First-principles data

Calculations on wolframite InTaO4 in #13 (+0.5% biaxial strain in the (001) plane) with HSE06 (remark: without LO-TO splitting) yield a top optical phonon of 825 cm-1. Experiment gives unstrained InTaO4 (P2/c) a highest zone-centre phonon of 829 cm⁻¹ (powder, Raman scattering).
Calculations on trigonal ScAgSe2 in #164 with PET-OMAD-S (machine-learned potential) yield a shear modulus (Hill average) of 21.49 GPa, a Young's modulus (Hill average) of 58.55 GPa, an elastic constant C11 of 108.4 GPa, an elastic constant C12 of 50.11 GPa, an elastic constant C13 of 53.75 GPa and an elastic constant C33 of 105.9 GPa.
Calculations on AlGa5Te6 in Cm with LDA yield a hole mass (harmonic mean over directions) of 0.239 m_e and an energy of mixing from GaTe and AlTe in the C2/m structure of -3.689 meV/atom.
With PET-MAD-S 1.6 (machine-learned potential), we obtain for hexagonal RbBrF2 in #194 a volume of 27.0 Å³/atom.
With SCAN, we obtain for hexagonal InSeF in #186 a mean electron mass of 0.06 m_e.
Calculations on monoclinic ordered Ba0.25Sr0.5Ca0.25S in #10 with PET-OMat-S (machine-learned potential) yield an elastic Debye temperature of 318.3 K.
With r²SCAN, we obtain for monoclinic Na4AuIBrCl in #10 a mean distance from Br to its 6 nearest neighbours of 2.980 Å and a mean distance from I to its 6 nearest neighbours of 3.140 Å.
With HSE06, we obtain for trigonal CaMn2P2 in #164 (+1.5% uniaxial strain along [0001], other dimensions held) (remark: doubtful) a lowest optical phonon at the zone centre (negative if imaginary) of 122.7 cm⁻¹.
Calculations on B1 SrO (+1.6% biaxial strain in the (001) plane) with r²SCAN yield a static permittivity of 19.2. In the lab, unstrained SrO (Fm-3m) shows a static permittivity of 13.3 (273 K, dielectric measurement at 2 MHz).
Calculations on hexagonal KGaO2 in #194 with LDA yield a volume of 11.7 Å³/atom. Experiment gives KGaO2 (Pbca) a volume of 15.07 Å³/atom (diffraction).
Calculations on trigonal Sr2H3Br in #164 with BLYP yield a bulk modulus of 32 GPa.
Calculations on orthorhombic Be2PN3 in #36 with PET-MAD-S 1.6+D3(BJ) (machine-learned potential) yield a lowest optical phonon at the zone centre (negative if imaginary) of 327.8 cm⁻¹, a mean lattice thermal conductivity at 300 K of 120.6 W/(m K) and a mean lattice thermal conductivity at 300 K with a single isotope of each element of 120.8 W/(m K).
With LDA, we obtain for trigonal TiSn2S6 in #162 a lowest optical phonon at the zone centre (negative if imaginary) of -55.47 cm⁻¹.
With DD-PBE0, we obtain for rhombohedral ordered In0.75Al0.25P in #160 a calculated smallest direct gap of 1.740 eV. When In0.75Al0.25P (alloy, P63mc) is measured, the band gap is 2.05 eV (nanostructure, 300 K, cathodoluminescence).
With HSE06, we obtain for B4N3P in Cm a calculated band gap of 1.73 eV.
Calculations on tetragonal Y4Au3Li in #123 with PET-OMat-S (machine-learned potential) yield a volume of 23.8 Å³/atom.
Calculations on monoclinic SnBr2 in #12 with HSE06 yield a calculated band gap of 2.48 eV. Experimentally, SnBr2 (Pnma) has a band gap of 3.4 eV.
With LDA, we obtain for monoclinic InAl2P2Bi in #8 (remark: doubtful: it includes the strain energy of another functional's geometry) an energy of formation of -0.25 eV/atom.
With PBEsol, we obtain for orthorhombic HfVGe2 in #44 a density of states within about 0.2 eV of the Fermi level of 0.880 states/eV per atom, a mean Fermi velocity of 2.365 10⁵ m/s, a shear modulus (Hill average) of 26.63 GPa, a Young's modulus (Hill average) of 74.76 GPa, a Drude plasma energy (mean over directions) of 3.095 eV and a resistivity times mean free path, ρλ (mean over directions) of 15.97 10⁻¹⁶ Ω m².
With r2SCAN+SOC, we obtain for monoclinic ScPt2Si2 in #12 a volume of 16.4 Å³/atom.
Calculations on tetragonal BaCuAlSi2 in #119 with r²SCAN yield a lattice constant a of 4.392 Å, a lattice constant c of 10.29 Å, a density of 4.754 g/cm³ and a mean distance to the nearest neighbour of 2.699 Å.
Calculations on orthorhombic Ta4CuPtAl4 in #38 with PBEsol yield an elastic Debye temperature of 332.4 K.
With PET-OMAD-S (machine-learned potential), we obtain for CdCN2 in R-3m (+3.6% shear strain between [11-20] and [1-100]) (remark: without LO-TO splitting) a top optical phonon of 2032 cm-1.
Calculations on rhombohedral ordered In0.8Ga0.2P in #160 with PBEsol yield a mean electron mass of 0.06 m_e.